Simulation summary

## AlGaWO6 (space group No. 163)
hybrid DFT (HSE06) results
remark: doubtful: it includes the strain energy of another functional's geometry
E_form: -2.22 eV per atom

## Pd2ScTe3 (space group P-3m1)
DFT-PBEsol results
remark: without LO-TO splitting
highest-frequency Γ mode without LO–TO splitting: 207 1/cm

## ordered GeS1.5Te0.5, ultrathin sheet, ε_biax = +0.8% in plane
WC results
density of states N(E) averaged over approximately EF ± 0.2 eV: 0.239 states/eV per atom

## Ga3Al2P4As (space group R3m), +1.5% biaxial strain in the (0001) plane, other dimensions held
TPSS results
remark: doubtful
electron band mass: 0.16 mₑ

## AlPS2Se2 (space group P1)
MS-PBEl results
calculated energy gap: 2.41 eV

## Sn4Cd2STe5 (space group P3m1)
hybrid DFT (HSE06) results
calculated energy gap: 0.00 eV

## bcc chromium, +4.5% [001]/[110] shear strain
DFT (r2SCAN) results
remark: doubtful
τ: 4.541 GPa

## K4Cu2AsSb (space group No. 38)
PET-OMAD-S (machine-learned potential) results
arithmetic mean of the Voigt and Reuss shear moduli: 10.10 GPa
modulus of elasticity (Hill average): 25.93 GPa
Poisson's ratio from the Hill-averaged bulk and shear moduli: 0.284
polycrystalline P-wave velocity: 3.137 km s⁻¹
transverse acoustic velocity vT in polycrystalline form: 1.724 km s⁻¹
Debye characteristic temperature from elastic data: 185.5 K

## NbCr3Al2C2 (space group No. 156)
DFT-PBEsol results
V/N: 11.7 Å³ per atom

## HfPd6Ag (space group Cmmm), Cmmm order
DFT (r2SCAN) results
density ρ: 12.24 g cm⁻³
avg. NN distance rNN: 2.774 Å
cell length a: 5.626 Å
cell length b: 16.83 Å
unit-cell edge length c: 7.954 Å

## ReRuFeAl (space group No. 216), in the unit cell of MnRuFeAl
PBEsol+SOC results
density of states N(E) averaged over approximately EF ± 0.2 eV: 0.952 states/eV per atom
largest on-site spin moment: 1.178 Bohr magnetons
magnitude of the largest atomic orbital magnetic moment: 0.056 Bohr magnetons

## Hf2Ir2CoNiAl2 (space group P-4m2)
PBEsol+DMFT results
calculated energy gap: 0.00 eV

## CaSiH6 (space group No. 148)
M08-SO results
calculated energy gap: 5.17 eV

## stannite Cu2HgSnSe4, +2% equibiaxial strain in (001)
DFT-PBEsol results
reflectivity R(λ = 589 nm): 29.39 %
index of refraction at 589 nm: 2.864
imaginary part of the refractive index at 589 nm: 1.137
index of refraction at 193 nm: 1.869
imaginary part of the refractive index at 193 nm: 1.968

## ordered Mg0.6Hg0.4Se (space group No. 119)
hybrid DFT (HSE06) results
calculated direct band gap: 1.438 eV

## Ti5Co6Ni (space group No. 71)
TPSS results
density of states N(E) averaged over approximately EF ± 0.4 eV: 0.809 states/eV per atom

## VPt4SSe9 (space group No. 156)
HSE12s results
largest on-site spin moment: 1.959 Bohr magnetons

## ScAu2O4 (space group No. 88)
SevenNet-l3i5 (machine-learned potential) results
incompressibility: 153 GPa

## In4P2BiSb (space group No. 25)
DFT (r2SCAN) results
V/N: 30.9 Å³ per atom

## IrNiSi (space group No. 129)
DFT (r2SCAN) results
cell length a: 3.511 Å
unit-cell edge length c: 5.980 Å
density ρ: 12.57 g cm⁻³
avg. NN distance rNN: 2.330 Å

## Ne (space group Im-3m)
GW (G0W0 from PBEsol) results
calculated energy gap: 19.61 eV
measured: Ne (Fm-3m): band gap = 21.48 eV

## SbInO3 (space group No. 62)
DFT (r2SCAN) results
cell length a: 6.159 Å
cell length b: 8.001 Å
unit-cell edge length c: 5.470 Å
density ρ: 7.013 g cm⁻³
avg. NN distance rNN: 2.059 Å

## Ag2CuIn2 (space group No. 12)
AM05 results
density of states N(E) averaged over approximately EF ± 0.2 eV: 0.293 states/eV per atom

## Zr3CrAl2C2 (space group No. 156)
DFT-PBEsol results
V/N: 15.5 Å³ per atom